DFT results

Al7P3As4 [R3m] / LDA / theoretical largest energy gap near the Fermi level: 1.380 eV / theoretical electronic gap between occupied and empty levels: 1.380 eV
monoclinic Sr$_2$Sc$_2$O$_5$ [No. 12], $\mathrm{V_{O}}$[0] (4-fold site), 36-atom host supercell, chemical potentials taken from the elemental phases / AM05 (remark: doubtful: it includes the strain energy of another functional's geometry) / E$_f$: 6.3 eV
epsilon-InSe [P-6m2], Y substituting for In (site 2 of 2), 1 in 16 / HSE06+D3 / theoretical largest energy gap near the Fermi level: 1.261 eV / theoretical electronic gap between occupied and empty levels: 1.261 eV [experiment: undoped InSe (P-6m2): band gap 1.31 eV (4 K, near-band-edge photoluminescence peak)]
tetragonal Zr$_4$PtGa [No. 97] / r2SCAN / lattice parameter a: 6.697 Å / unit-cell edge length c: 5.424 Å
monoclinic Au$_3$Zn$_5$Cu$_3$ [No. 8] / optPBE-vdW / average DOS within approximately ±0.4 eV of the Fermi level: 0.261 states/eV per atom
SrCu2Se2 [P-3m1], (11-20) surface, 4.1 Å film / HSE06 / surface energy: 0.4 J/m2
cubic Ti$_2$CoCu [No. 225] / PBEsol / lowest zone-center optical phonon frequency (negative if imaginary): 83.30 cm⁻¹
tetragonal MgZnSn$_2$As$_4$ [No. 82], $\mathrm{S_{As}}$, sublattice concentration 1/16 / v2-sregTM / theoretical largest energy gap near the Fermi level: 0.387 eV / theoretical electronic gap between occupied and empty levels: 0.000 eV
HfNb2C3 [P-3m1], Zr substituting for Nb, 1 in 8 / r2SCAN / lattice parameter a: 3.218 Å / unit-cell edge length c: 7.876 Å / mean dopant–neighbour distance over the 6 closest atoms: 2.298 Å / change in average atomic volume: 1.173 %
tetragonal Sr$_2$TaNbN$_2$O$_4$ [No. 79] / r2SCAN / volume per atom: 13 A^3/atom
tetragonal BaPtZn$_3$ [No. 107], $\mathrm{V_{Pt}}$[0], 25-atom host supercell, chemical potentials taken from the elemental phases / r2SCAN+SOC / E$_f$: 1.8 eV
Ruddlesden–Popper K$_2$SrTa$_2$O$_7$, $\mathrm{V_{O}}$[0] (site 1 of 3), 24-atom host supercell, chemical potentials taken from the elemental phases / r2SCAN / E$_f$: 6.4 eV
La2SiO5 [P21/c], Y substituting for La (8-fold site), 1 in 8 / HSE06 / substitution energy: 0.2 eV
monoclinic SrPtPd$_2$As [No. 12], $\mathrm{Mg_{Sr}}$, sublattice concentration 1/6 / r2SCAN / lattice parameter a: 8.285 Å / unit-cell parameter b: 8.282 Å / unit-cell edge length c: 5.594 Å / mean dopant–neighbour distance over the 16 closest atoms: 3.270 Å / change in average atomic volume: -2.009 %
tetragonal Ba$_2$MgPd$_4$In$_3$ [No. 115], $\mathrm{V_{Pd}}$[0] (site 1 of 3), 30 atoms/cell / r2SCAN / average DOS within approximately ±0.4 eV of the Fermi level: 0.526 states/eV per atom
tetragonal Ir$_2$Zn$_2$B [No. 127], $\mathrm{V_{Ir}}$[0], 40-atom host supercell, chemical potentials taken from the elemental phases / r2SCAN / E$_f$: 1.6 eV